Calculated properties

HSE06 run on Tl3S2 in Pm finished: theoretical least direct gap = 0.94 eV
r2SCAN+rVV10 run on rhombohedral GeI3(10-14) surface in R-3 finished: surface energy = 0.12 J/m²
PBEsol run on tetragonal Fe3B2 (iron boride) in P4/mbm, compare: mixture finished: band gap in PBEsol = 0.00 eV
r2SCAN+rVV10 run on triclinic KNaS2O7 in P-1 finished: density = 2.69 g/cm³, energy above competing phases = -5 meV/atom, cohesive energy = 4.39 eV/atom
rev-vdW-DF2 run on tetragonal HfTe (hafnium telluride) in P4/nmm finished: density = 10.45 g/cm³, energy above competing phases = 4 meV/atom, states at Fermi level = 0.61 per eV per atom
r2SCAN+U+rVV10 run on monoclinic nickel tungstate in P2/c finished: volume = 10.6 Å³ per atom [experimental value: volume = 10.65 Å³/atom (diffraction)]
r2SCAN run on rhombohedral Ba3Sb2O8 in R-3m finished: shear modulus = 30 GPa, Young's modulus = 79 GPa
PBEsol+DMFT at 600 K with a fixed double counting, paramagnetic run on rhombohedral NaTi4Te8 (sodium titanium telluride) in R-3m finished: paramagnet's gap by DMFT = 0.0 eV, mass enhancement by DMFT = 1.25, electronic heat capacity coefficient γ by DMFT, per formula unit = 25.0 mJ/(mol K²), largest instantaneous local moment along one axis by DMFT = 1.58 μB, paramagnet's largest lasting local moment along one axis by DMFT = 0.24 μB